Simulation summary

According to r2SCANh, monoclinic Sn2Pt2S7Te (Cm, #8) has a theoretical maximum gap around the Fermi energy of 1.154 eV and a theoretical E_LUMO − E_HOMO of 1.154 eV.
At the DD-r2SCANH level, Y substituting for Lu in M'-LuTaO4 (P2/c, #13) (on 1 of 4 sublattice sites) shows a theoretical maximum gap around the Fermi energy of 6.649 eV and a theoretical E_LUMO − E_HOMO of 6.649 eV.
According to HSE06 hybrid DFT, Na substituting for Ti in TiO2-II (Pbcn, #60) (on 1 of 8 sublattice sites) (remark: doubtful) has a theoretical maximum gap around the Fermi energy of 1.912 eV. In the lab, TiO2 (Pbcn) shows an optical gap of 3.18 eV (nanostructure, roughly, taken as an indirect gap, at an unstated temperature, by EELS and diffuse reflectance, on a nanocrystalline powder).
At the DD-RSH-CAM level, chalcopyrite CuGaS2 (I-42d) shows a theoretical maximum gap around the Fermi energy of 2.602 eV and a theoretical E_LUMO − E_HOMO of 2.602 eV. In experiments on it, the band gap is 2.4 eV (chalcopyrite, direct).
At the HSE06 hybrid DFT level, neutral interstitial O in monoclinic YNbO4 (P2/c, #13) (24-atom simulation cell) shows a theoretical maximum gap around the Fermi energy of 5.026 eV and a theoretical E_LUMO − E_HOMO of 5.026 eV. In experiments on undoped YNbO4 (monoclinic fergusonite, C2/c), the band gap is 4.56 eV (powder, 300 K, diffuse reflectance).
According to HSE06 hybrid DFT, F substituting for O (5-fold site) in trigonal RbLiCrO4 (P31c, #159) (on 1 of 24 sublattice sites) (remark: doubtful) has a theoretical maximum gap around the Fermi energy of 2.564 eV.
According to PBE0, a neutral S-on-Pt antisite (site 2 of 2) in TiSnPt2S8 (P2/m) (24-atom cell) has a theoretical maximum gap around the Fermi energy of 0.348 eV and a theoretical E_LUMO − E_HOMO of 0.348 eV.
At the HSE06 hybrid DFT level, α-Ga2O3 (R-3c) shows a theoretical maximum gap around the Fermi energy of 4.626 eV and a theoretical E_LUMO − E_HOMO of 4.626 eV. Experimentally, it has a band gap of 5.1 eV (α, corundum).
At the HSE06 hybrid DFT level, Cd substituting for In in tetragonal InAl4P2As3 (I-4m2, #119) (on 1 of 5 sublattice sites) shows a theoretical maximum gap around the Fermi energy of 1.642 eV, a theoretical E_LUMO − E_HOMO of 0.000 eV and a maximum atom-resolved spin moment of 0.077 μ_B.
At the DFT (PBEsol) level, Na substituting for Ba in Ba2SrTeO6 (R-3) (1 in 8) shows a theoretical maximum gap around the Fermi energy of 3.389 eV and a theoretical E_LUMO − E_HOMO of 0.000 eV.
According to HSE06 hybrid DFT, Mo substituting for Sc in wolframite-type ScNbO4 (P2/c, #13) (on 1 of 4 sublattice sites) has a theoretical maximum gap around the Fermi energy of 2.307 eV, a theoretical E_LUMO − E_HOMO of 2.307 eV, a total spin moment per cell of 3 μ_B and a maximum atom-resolved spin moment of 1.912 μ_B. In the lab, undoped ScNbO4 (monoclinic wolframite-type, P2/c) shows a band gap of 4.8 eV (powder, UV-vis diffuse reflectance).
At the TM level, triclinic In2AlPAs2 (P1, #1) shows a theoretical maximum gap around the Fermi energy of 0.876 eV and a theoretical E_LUMO − E_HOMO of 0.876 eV.